Computed values

At the r2SCAN meta-GGA level, SnGe2Te3 (Cm) shows a ΔEf of -0.10 eV atom⁻¹.
According to r2SCAN meta-GGA, B2 PdAl (+2.4% biaxial strain parallel to (001)) (remark: doubtful: the k-mesh, or the interpolation on it, may be too coarse; without LO-TO splitting) has a highest optical phonon frequency at Γ of 228 cm-1.
According to PET-OMAD-S (machine-learned potential), Sr2GaNbO6 (I4/m) has a V/N of 12.2 Å3/atom.
According to GFN1-xTB (tight binding), NbWSSe3 (P3m1) has a minimum optical phonon frequency ω_min at the Γ point (imaginary modes negative) of 13.68 cm-1.
At the BLYP level, Mg2Cd3ZnO6 (C2) shows a ΔEf of -1.85 eV atom⁻¹.
At the r2SCAN meta-GGA level, ErAu5 (F-43m) shows a ΔEf of -0.38 eV atom⁻¹.
According to HSEsol, Hf2NbPt (Fm-3m) has a density of electronic states g(E) within roughly 0.2 eV on either side of the Fermi level of 0.962 states/eV per atom and a Fermi velocity averaged over the Fermi surface of 3.542 10⁵ m/s.
According to DFT (PBEsol), La3Zn2Sn (P4/mmm) (remark: without LO-TO splitting) has a highest optical phonon frequency at Γ of 135 cm-1.
At the r2SCAN+SOC level, Au5In (P-62m) shows a density of electronic states g(E) within roughly 0.2 eV on either side of the Fermi level of 0.296 states/eV per atom.
According to PET-MAD-S 1.6 (machine-learned potential), ZB InP ([110] axis strained uniaxially by +2.4%) has a V/N of 26.0 Å3/atom. In the lab, unstrained InP (F-43m) shows a volume of 25.41 Å³/atom (diffraction).
According to r2SCAN+rVV10, MgMnC2O6 (R-3) (-0.5% biaxial strain parallel to (10-10)) has a magnetic moment of 0.50 μ_B/atom.
At the r2SCAN meta-GGA level, Na3As (Pm-3m) shows a theoretical lowest direct bandgap of 0.751 eV.